Calculated properties

formula  space group  system  method  remark  result  experiment
cristobalite-type GeO2  P41212, No. 92  neutral oxygen self-interstitial, 24-atom cell  DFT (PBE)  -  maximum host-atom displacement 0.842 angstrom  -
ZnAlGaSe4  I-4, No. 82  germanium at the gallium position, 1 in 5  DFT-LDA  doubtful: it includes the strain energy of another functional's geometry  substitution energy E_sub 1.80 eV  -
PbTiO3  I4/mcm, No. 140  -  DFT-LDA  -  average volume per atom 11.7 Å3/atom  PbTiO3 (P4mm): volume 12.63 Å³/atom (diffraction)
SnGe2O6  C2  -  MACE-MPA-0 (machine-learned potential)  -  average volume per atom 21.2 Å3/atom  -
NaLiAsPN4  I-4, No. 82  neutral missing lithium atom, 32-atom cell, from the pure elements  r2SCAN+D4  -  E_form 4.43 eV  -
GeSe2  P-3m1  neutral Se vacancy, 27-atom cell  rev-vdW-DF2  doubtful: the average over energy may be far from the value at the Fermi level itself, and can even change the other way  N(E) within ~0.4 eV of E_F 0.299 states/eV per atom  -
Mg2Zn2S3Se  Cm, No. 8  gallium at the zinc position (site 2 of 2), under +1.6% of biaxial strain in the (10-10) plane (on the ordered crystal's own axes), 12.5% Ga  HSE06 hybrid DFT  -  theoretical widest gap in the density of states around E_F 1.819 eV; theoretical gap between the highest occupied and lowest unoccupied levels 0.000 eV  -
WTiN2  P-3m1, No. 164  (10-10) face, 9.8 Å film  DFT (PBEsol)  -  average nearest-neighbor distance 2.037 angstrom; height difference between the highest and lowest nuclei in the film 8.313 angstrom; shortest nearest-neighbor distance 1.940 angstrom  -
K2PtF6  P-3m1, No. 164  (10-10) face, 20.4 Å film  DFT (PBE)  -  surface energy γ 0.18 J m-2  -
LaScTa2O8  C222  -  PBE0  -  theoretical energy band gap 4.73 eV  -
Ga5AlAs6  P3m1, No. 156  silicon at the gallium position (site 3 of 5), 1 in 20  PET-OMat-S (machine-learned potential)  -  substitution energy E_sub 0.92 eV  -
FeNiTe2  P-3m1, No. 164  -  optB86b-vdW  doubtful: it includes the strain energy of another functional's geometry  formation energy from the elements -0.05 eV per atom  -